Calculated properties

Ru2CoAl3 [P4/nmm], neutral C interstitial defect, supercell size: 24 atoms, reference: pure elements
functional: GGA-PBEsol
remark: doubtful
defect formation energy: 1.6 eV

PtCu3 [I4/mmm], (100) surface, slab thickness = 3.7 Å
functional: HSE
E_vac − E_F: 4.8 eV

cadmium germanium nitride (CdGeN2) [I-42d], (110) surface, slab thickness = 5.2 Å
functional: PBEsol+D3(BJ)
E_vac − E_CBM: 4.4 eV

TlHfS2F [P21/m], (010) surface, slab thickness = 5.5 Å
functional: GGA-PBEsol
E_vac − E_CBM: 4.5 eV

SrMnP [P4/nmm], neutral P-on-Mn antisite defect, supercell size: 24 atoms, reference: pure elements
functional: r²SCAN
remark: doubtful: it includes the strain energy of another functional's geometry
defect formation energy: 1.6 eV

beta-RbCO2, substitutional S impurity at the O site (site 1 of 2), 1 out of 16
functional: HSE
length of lattice vector a: 6.326 Å
length of lattice vector b: 11.76 Å
cell length c: 3.733 Å
mean separation between the doped site and its nearest neighbour (NN): 1.696 Å
relative change in volume per atom: 5.001 %

V10Mo [C2/m]
functional: LDA
electronic DOS in a window of about ±0.4 eV centered on the Fermi energy: 1.508 states/eV per atom

Zr8Au [I4/mmm], (100) surface, slab thickness = 9.6 Å
functional: r²SCAN
surface energy σ: 1.8 J/m^2

NiAu3As8 [R-3], neutral As vacancy (next to 1 As, 2 Au and 1 Ni), 24-atom cell
functional: GGA-PBEsol
electronic DOS in a window of about ±0.4 eV centered on the Fermi energy: 0.421 states/eV per atom

Sr2SbSnAs [P-1], Se substituting for As, 1 in 6
functional: r²SCAN
energy of substitution: -0.9 eV

YGa4 [Imma], (100) surface, 8.8 Å film
functional: r2SCAN+SOC
E_vac − E_F: 4.0 eV

nickel perrhenate (NiRe2O8) [P-3m1]
functional: LAK
largest atomic spin magnetic moment: 1.727 μB

Ca3FeN3 [Cmcm]
functional: vdW-DF-cx
net magnetization: 0.3 Bohr magnetons per atom

dibarium trisilicate (Ba2Si3O8) [P21/c], (100) surface, slab thickness = 12.4 Å
functional: LDA
ionization energy: 5.6 eV

PdAu2Al6 [Immm], (100) surface, 8.5 Å film
functional: GGA-PBEsol
E_vac − E_F: 4.5 eV

potassium hexafluorobromate (KBrF6) [R-3m]
functional: HSE
calculated largest energy gap near the Fermi level: 5.248 eV
calculated occupied-unoccupied gap: 5.248 eV

Pt7Ga2Sn [I4/mmm], (100) surface, slab thickness = 4.0 Å
functional: mBEEF
remark: doubtful
electronic DOS in a window of about ±0.2 eV centered on the Fermi energy: 0.535 states/eV per atom

Pt2S2SeTe [P3m1], neutral H interstitial, 36-atom cell, from the pure elements
functional: PET-OMAD-S (machine-learned potential)
remark: doubtful: it includes the strain energy of another functional's geometry
defect formation energy: 0.2 eV

Sc2Rh4ZnSn [R-3m], substitutional In impurity at the Zn site, 1 out of 4
functional: HSE
electronic DOS in a window of about ±0.4 eV centered on the Fermi energy: 0.293 states/eV per atom

Pd4Cu3Ga [I4/mmm], neutral C interstitial defect, supercell size: 32 atoms, reference: pure elements
functional: GGA-PBEsol
defect formation energy: 3.1 eV

C15 TaV2 [Fd-3m], In substituting for V, 1 in 16
functional: LDA
electronic DOS in a window of about ±0.4 eV centered on the Fermi energy: 1.008 states/eV per atom

EuSeS [Cm]
functional: r²SCAN
remark: doubtful: it includes the strain energy of another functional's geometry
mixing energy relative to EuSe2 and EuS2 in the Immm structure: 15.51 meV per atom

FePt3 [P4/mmm]
functional: MVS
electronic DOS in a window of about ±0.4 eV centered on the Fermi energy: 0.744 states/eV per atom
largest atomic spin magnetic moment: 3.567 μB
expt.: FePt3 (Pm-3m): ordered moment = 3.3 μB (for Fe, in the phase with alternating ferromagnetic (110) sheets, on a bulk sample)

Bi2SO6 [C2/c], substitutional Te impurity at the S site, 1 out of 4
functional: r²SCAN
length of lattice vector a: 14.27 Å
length of lattice vector b: 4.375 Å
cell length c: 8.239 Å
average of the 4 shortest interatomic distances from the doping site: 1.814 Å
relative change in volume per atom: 4.681 %

RuPt2Al4 [R-3m], (11-20) surface, slab thickness = 10.5 Å
functional: GGA-PBEsol
surface energy σ: 1.9 J/m^2

Sc4Hf4CoIr3Cu4 [P-43m]
functional: r²SCAN
electronic DOS in a window of about ±0.4 eV centered on the Fermi energy: 0.628 states/eV per atom

super-Cmcm indium antimonide
functional: GGA-PBEsol
electronic DOS in a window of about ±0.4 eV centered on the Fermi energy: 0.380 states/eV per atom

LaYMg5Cd [P4/mmm]
functional: r²SCAN
ΔH_f: -0.1 eV/atom

WCo2Pt [I-4m2]
functional: BEEF-vdW
electronic DOS in a window of about ±0.4 eV centered on the Fermi energy: 0.959 states/eV per atom
spin polarisation near the Fermi level: -35.70 %
largest atomic spin magnetic moment: 1.116 μB

Hf2ZrTiSe8 [P2/m], V substituting for Hf, 1 in 6
functional: r2SCAN+rVV10
remark: doubtful: it includes the strain energy of another functional's geometry
energy of substitution: 2.5 eV

PtPdTe3Se [P3m1], 2D slab, layer count 3
functional: r2SCAN+D3(BJ)
remark: doubtful
E_vac − E_F: 5.4 eV

YZnGa3 [I4mm], (100) surface, slab thickness = 6.2 Å
functional: LDA
E_vac − E_F: 4.5 eV